{"formula": "Ti4Pd2SiGe3", "sg": "Amm2", "xc": "DFT (r2SCAN)", "mean atomic volume [Å3/atom]": 15.5}
{"formula": "Pd2SrGe2", "sg": "I4/mmm, No. 139", "xc": "DFT (r2SCAN)", "mean atomic volume [Å3/atom]": 19.9}
{"formula": "HfCl4", "sg": "P2/c, No. 13", "xc": "rev-vdW-DF2", "mean atomic volume [Å3/atom]": 26.7, "lab value": "volume = 27.35 Å³/atom (diffraction)"}
{"formula": "SnPd6La2Ge", "sg": "C2/m, No. 12", "xc": "hybrid DFT (HSE06)", "mean atomic volume [Å3/atom]": 20.9}
{"formula": "CsKSiF6", "sg": "F-43m", "xc": "SevenNet-l3i5 (machine-learned potential)", "mean atomic volume [Å3/atom]": 18.5}
{"formula": "NiTi", "sg": "Cmcm, No. 63", "xc": "EAM (force field)", "remark": "doubtful: it relaxed to a cell whose proportions differ from the given one's by over 8%", "mean atomic volume [Å3/atom]": 14.3, "lab value": "NiTi (P21/m): volume = 13.73 Å³/atom (diffraction)"}
{"formula": "orthorhombic YbF3", "xc": "DFT (r2SCAN)", "mean atomic volume [Å3/atom]": 11.7, "lab value": "volume = 11.68 Å³/atom (diffraction)"}
{"formula": "Cd2Ho", "sg": "P6/mmm, No. 191", "xc": "SevenNet-l3i5 (machine-learned potential)", "mean atomic volume [Å3/atom]": 24.5}